Simulation summary

copper gallium oxide [R3m], at 6 GPa by GGA-PBE => lattice constant a 3.254 Å, lattice constant c 15.55 Å, density 5.773 g/cm³, mean distance to the nearest neighbour 1.904 Å, shortest distance from Ga to its first shell of neighbours 1.847 Å, longest distance from Ga to its first shell of neighbours 1.962 Å [measured: CuGaO2 (R-3m) at ambient pressure: density 6.034 g/cm³ (X-ray)]
ordered ZnTe₀.₂₅S₀.₂₅Se₀.₅ [Pm] by GGA-PBEsol => lattice constant a 6.575 Å, lattice constant b 4.005 Å, lattice constant c 6.937 Å, density 5.266 g/cm³, mean distance to the nearest neighbour 2.400 Å, β of the conventional cell 90.00 °
hafnium silicate [P2] by GGA-PBEsol => lattice constant a 5.580 Å, lattice constant b 5.763 Å, lattice constant c 9.344 Å, density 4.548 g/cm³, mean distance to the nearest neighbour 1.709 Å, β of the conventional cell 99.56 ° [measured: HfSiO4 (hafnon (zircon type), I41/amd): density 6.97 g/cm³]
RuCoAl2 [Fm-3m] by GGA-PBE => lattice constant a 5.868 Å, density 7.034 g/cm³, mean distance to the nearest neighbour 2.541 Å
ScFeGe [P6̄2m] by GGA-PBEsol => lattice constant a 6.378 Å, lattice constant c 3.898 Å, density 6.290 g/cm³, mean distance to the nearest neighbour 2.542 Å [measured: a = 6.532 Å (hexagonal Fe2P-type, 2 K, neutron powder diffraction)]
PdNiSi₂ [Pmn2₁], -1.2% uniaxial strain along [010] by GGA-PBEsol => lattice constant a 3.415 Å, lattice constant b 5.305 Å, lattice constant c 5.828 Å, density 6.961 g/cm³, mean distance to the nearest neighbour 2.332 Å, shortest distance from Si to its first shell of neighbours 2.327 Å
ordered Cd₀.₅Hg₀.₅Se [P4̄m2], -0.5% biaxial strain in the (001) plane by GGA-PBE => lattice constant a 4.391 Å, lattice constant c 6.260 Å, density 6.479 g/cm³, mean distance to the nearest neighbour 2.690 Å, shortest distance from Se to its first shell of neighbours 2.684 Å, longest distance from Se to its first shell of neighbours 2.709 Å
LiBi8InTe14 [P2/m], -4.5% uniaxial strain along [010] by PBE+D3(BJ) => lattice constant a 7.617 Å, lattice constant b 4.179 Å, lattice constant c 23.89 Å, density 7.822 g/cm³, mean distance to the nearest neighbour 3.032 Å, shortest distance from Bi to its first shell of neighbours 3.012 Å
HfZrW2Cr2 [Imm2], -0.8% uniaxial strain along [010] by GGA-PBEsol => lattice constant a 5.118 Å, lattice constant b 5.227 Å, lattice constant c 7.271 Å, density 12.66 g/cm³, mean distance to the nearest neighbour 2.712 Å, shortest distance from W to its first shell of neighbours 2.578 Å
β-silicon nitride, -1.6% biaxial strain in the (0001) plane by GGA-PBEsol => lattice constant a 7.505 Å, lattice constant c 2.933 Å, density 3.257 g/cm³, mean distance to the nearest neighbour 1.718 Å, shortest distance from N to its first shell of neighbours 1.714 Å, longest distance from N to its first shell of neighbours 1.733 Å [measured: unstrained Si3N4 (β (hP14), P63/m): a = 7.608, c = 2.911 Å; unstrained Si3N4 (β, P63/m): density 3190 kg/m³ (theoretical pore-free density)]
delafossite CuRhO₂, -0.8% uniaxial strain along [1-100] by r2SCAN meta-GGA => lattice constant a 3.073 Å, lattice constant c 17.11 Å, density 7.033 g/cm³, mean distance to the nearest neighbour 1.887 Å, shortest distance from Cu to its first shell of neighbours 1.834 Å, longest distance from Cu to its first shell of neighbours 1.834 Å [measured: unstrained CuRhO2 (R-3m): a = 3.082, c = 17.094 Å (powder X-ray diffraction at room temperature)]
beryllium oxide [F4̄3m] by GGA-PBE => lattice constant a 3.820 Å, density 2.981 g/cm³, mean distance to the nearest neighbour 1.654 Å [measured: BeO (P63mc): density 3 g/cm³ (fiber)]
lithium antimonate [R3̄] by GGA-PBE => lattice constant a 5.274 Å, lattice constant c 14.78 Å, density 4.946 g/cm³, mean distance to the nearest neighbour 2.020 Å, shortest distance from O to its first shell of neighbours 2.008 Å, longest distance from O to its first shell of neighbours 2.066 Å [measured: c = 14.57 Å (powder)]
PtNiAl3 [P3m1] by r2SCAN meta-GGA => lattice constant a 4.112 Å, lattice constant c 5.043 Å, density 7.528 g/cm³, mean distance to the nearest neighbour 2.471 Å, shortest distance from Pt to its first shell of neighbours 2.499 Å, longest distance from Pt to its first shell of neighbours 2.842 Å
Ta₂Nb₂CN₃ [P6̄m2] by GGA-PBE => lattice constant a 3.096 Å, lattice constant c 10.66 Å, density 11.29 g/cm³, mean distance to the nearest neighbour 2.209 Å, shortest distance from Ta to its first shell of neighbours 2.185 Å, longest distance from Ta to its first shell of neighbours 2.273 Å
Sn₂CGe [Pm], at 12 GPa by GGA-PBEsol => lattice constant a 5.891 Å, lattice constant b 2.756 Å, lattice constant c 8.374 Å, density 7.976 g/cm³, mean distance to the nearest neighbour 2.163 Å, shortest distance from Ge to its first shell of neighbours 2.052 Å
cadmium iodide, two-dimensional crystal by GGA-PBEsol => lattice constant a 4.221 Å, mean distance to the nearest neighbour 2.974 Å, height between the outermost atoms 3.410 Å, shortest distance from Cd to its first shell of neighbours 2.974 Å, longest distance from Cd to its first shell of neighbours 2.974 Å
RuNiSi₄ [R3̄m] by GGA-PBEsol => lattice constant a 3.862 Å, lattice constant c 19.38 Å, density 5.415 g/cm³, mean distance to the nearest neighbour 2.352 Å
A15 Nb3Pt [Pm-3n], at 2 GPa by GGA-PBEsol => lattice constant a 5.112 Å, density 11.78 g/cm³, mean distance to the nearest neighbour 2.631 Å, shortest distance from Pt to its first shell of neighbours 2.858 Å, longest distance from Pt to its first shell of neighbours 2.858 Å, change in volume -0.874 % [measured: Nb3Pt (Pm-3n) at ambient pressure: a = 5.165 Å (single crystal, 300 K, single-crystal X-ray diffraction), density 11.5 g/cm³]
PbCrBO4 [Pnma] by PBE+U => lattice constant a 7.274 Å, lattice constant b 6.089 Å, lattice constant c 8.134 Å [measured: a = 6.95, b = 5.941, c = 8.139 Å (diffraction, on the paper's own axes)]
CsGaF₄ [I4̄m2] by DFT-LDA => lattice constant a 7.569 Å, lattice constant c 3.719 Å, density 4.343 g/cm³, mean distance to the nearest neighbour 1.969 Å
SrHfMn₂Ga₁₀ [Pmmm], +2.4% biaxial strain in the (001) plane by DFT-LDA => lattice constant a 4.235 Å, lattice constant b 6.889 Å, lattice constant c 8.175 Å, density 7.473 g/cm³, mean distance to the nearest neighbour 2.561 Å, shortest distance from Mn to its first shell of neighbours 2.397 Å
ordered Ga₀.₇₅Al₀.₂₅P [P3m1], +1% uniaxial strain along [0001] by GGA-PBEsol => lattice constant a 3.832 Å, lattice constant c 12.77 Å, density 3.680 g/cm³, mean distance to the nearest neighbour 2.357 Å, shortest distance from P to its first shell of neighbours 2.356 Å, longest distance from P to its first shell of neighbours 2.389 Å
cubic perovskite lead metastannate [Pm3̄m] by GGA-PBE => lattice constant a 4.115 Å, density 8.912 g/cm³, mean distance to the nearest neighbour 2.228 Å [measured: PbSnO3 (phase not stated): density 8.1 g/cm³]